DFT-r2SCAN run on MgSiO3 post-perovskite, +2% axial strain in the [010] direction finished: volume = 8.2 Å³ per atom [measured: unstrained MgSiO3 (Pbca): volume = 10.42 Å³/atom (diffraction)]
AM05 run on orthorhombic ordered Cs0.6Li0.4Cl in Imm2, #44 finished: volume = 29.9 Å³ per atom